Simulation summary

| Crystal | Symmetry | System | experiment | Functional | Remark | Ionization energy [eV] |
|---|---|---|---|---|---|---|
| monoclinic ordered Sn0.5Ge0.5Sb2Te4 | #10 | sheet, 1-layer | - | DFT-LDA | - | 4.79 |
| Al2SeS | P3m1 | sheet, 1 layer | - | PBEsol+D3(BJ) | - | 5.98 |
| orthorhombic K3Cl2Br (001) | #71 | thickness t = 13.8 Å | - | PBE+D3(BJ) | - | 5.26 |
| orthorhombic ordered Si0.5Sn0.5 (100) | #44 | film thickness: 6.3 Å, termination: H | - | GGA-PBEsol | - | 4.65 |
| tetradymite-type Sb2SeTe2 | - | sheet, 1-layer | - | DFT-LDA | - | 5.12 |
| monoclinic HfO2 | P21/c | (010) surface, 5.2 Å film | - | GGA-PBEsol | - | 3.89 |
| monoclinic ZrO2 (001) | - | thickness t = 7.8 Å | - | HSE06@PBE | - | 8.38 |
| TiO2 | - | (101) film, with a thickness of about 10 Å | - | GGA-PBE | - | 6.71 |
| monoclinic TiSnPtSe6 | #8 | sheet, 1-layer | - | r²SCAN | - | 5.62 |
| monoclinic ordered Sn0.5Ge0.5Se | #11 | sheet, 4-layer | - | vdW-DF-cx | - | 4.81 |
| zinc-blende Si0.5Ge0.5 (110) | #216 | film thickness: 9.8 Å, termination: H | - | GGA-PBE | - | 4.59 |
| rhombohedral MoS2 | - | sheet, 4-layer | MoS2 (2H monolayer, P63/mmc): ionisation energy 6.02 eV (monolayer, UPS) | DFT-LDA | doubtful | 5.29 |
| cubic CsKS (110) | #216 | thickness t = 13.7 Å | - | PBE+D3(BJ) | - | 3.22 |
| Si2GeP3 | - | sheet | - | revTPSS | doubtful: the result may have an error that comes from the set-up or the analysis | 5.75 |
| rhombohedral ordered In0.5Ga0.5As0.5Sb0.5 (11-20) | #160 | thickness t = 8.5 Å | - | WC | - | 4.68 |
| CdHgTe2 | Pmn21 | (100) surface, 9.2 Å film | - | TPSS | - | 5.23 |